ordered In0.2Al0.8P0.2Sb0.8 in #82, under an applied pressure of 1.5 GPa by GW (G₀W₀@HSE06) -> calculated smallest direct gap 2.148 eV
Na2O in Pnma by AM05 -> calculated smallest direct gap 2.078 eV
AuAgLa6O12 in #12 by r²SCAN -> calculated smallest direct gap 1.471 eV
TaYN2O in #99 by PBEsol (remark: doubtful: it relaxed to a cell whose proportions differ from the given one's by over 8%) -> calculated smallest direct gap 1.266 eV [expt.: TaYN2O (alloy, Pnma): band gap = 2.1 eV (diffuse reflectance)]
ScGe2SbTe5 in #156 by r²SCAN0 -> calculated smallest direct gap 1.233 eV
InCu3BaS4 in #40 by HSE06 -> calculated smallest direct gap 2.104 eV, median energy of the optical transitions 6.354 eV [expt.: band gap = 2.02 eV (UV-vis diffuse reflectance)]
AgH2OCl in Pmma, +2% biaxial strain in the (001) plane, other dimensions held by HSE06 -> calculated smallest direct gap 2.908 eV, median energy of the optical transitions 10.27 eV
NiCs2TeO6 in #164, in the Cs2PdTeO6 lattice by HSE06 -> calculated smallest direct gap 2.942 eV
C6H12N2O8 in #2, under an applied pressure of 4 GPa by HSE06+D3 -> calculated smallest direct gap 5.713 eV
GaAl7Sb2As6 in Pm by OFR2 -> calculated smallest direct gap 0.998 eV
In2CaS4 in #97 by HSE06 -> calculated smallest direct gap 3.264 eV [expt.: In2CaS4 (Fd-3m): optical gap = 2.03 eV (powder, direct, hydrothermal microspheres, UV-Vis DRS Tauc plot)]
Ba3In2O6 in I4/mmm by PBE0 -> calculated smallest direct gap 3.478 eV
Sn2Pb2SSe3 in P3m1, at 1.5 GPa by evGW0@r²SCAN -> calculated smallest direct gap 0.969 eV
SnCdSeTe in #186 by rev-vdW-DF2 -> calculated smallest direct gap 0.541 eV
KAlSe2 in I4/mcm by PBEsol+D3(BJ) -> calculated smallest direct gap 3.112 eV
bismuthinite (Bi2S3), under an applied pressure of 4 GPa by B3PW91 -> calculated smallest direct gap 2.206 eV [expt.: Bi2S3 (Pnma): smallest direct gap = 1.7 eV (electrodeposited film)]
FeTaSb in #186, in the ZrFeSb lattice by HSE06 -> calculated smallest direct gap 0.346 eV
ordered ZnSiAs1.5Sb0.5 in #5 by r²SCAN -> calculated smallest direct gap 1.036 eV
alpha-Zn3P2 in P42/nmc, +2.4% uniaxial strain along [001], other dimensions held by PBE0@PBE -> calculated smallest direct gap 1.816 eV [expt.: unstrained Zn3P2 (tetragonal, P42/nmc): band gap = 1.5 eV (direct)]
AgK2Cs3Sb2 in #166 by sX-LDA -> calculated smallest direct gap 1.352 eV
Zn2CaCs2Te4 in #12 by HSE06 -> calculated smallest direct gap 2.228 eV
ordered SnSe0.5Te0.5 in #8, -1% [100] uniaxial strain by MS0 -> calculated smallest direct gap 0.761 eV
C15H15N3O2 in P-1, at 3 GPa by HISS -> calculated smallest direct gap 2.144 eV, hole mass (harmonic mean over directions) 1.908 m_e
MgHgBeS3 in #44 by rSCAN -> calculated smallest direct gap 1.981 eV
C14H9I in #62, under an applied pressure of 1.5 GPa by HSE06+D3(BJ) -> calculated smallest direct gap 3.313 eV
fluorite-type SiO2 by LDA -> calculated smallest direct gap 1.873 eV [expt.: SiO2 (P42/mnm): optical gap = 8.75 eV (single crystal, 290 K, optical absorption threshold)]
CSe2 in #136, under an applied pressure of 2 GPa by r²SCAN0 -> calculated smallest direct gap 3.472 eV
VNO2F6 in Cmmm, at 2 GPa by HSE06+D3 -> calculated smallest direct gap 5.103 eV
AgScSr2O6 in #225 by r²SCAN -> calculated smallest direct gap 0.763 eV
Zn4BeTe5 in #82 by HSE06 -> calculated smallest direct gap 2.750 eV
K2PtI3Br in Amm2 by BLYP -> calculated smallest direct gap 1.124 eV
PdSBr in #12, (001)-plane biaxial strain: -1.5% by HSE06 -> calculated smallest direct gap 1.805 eV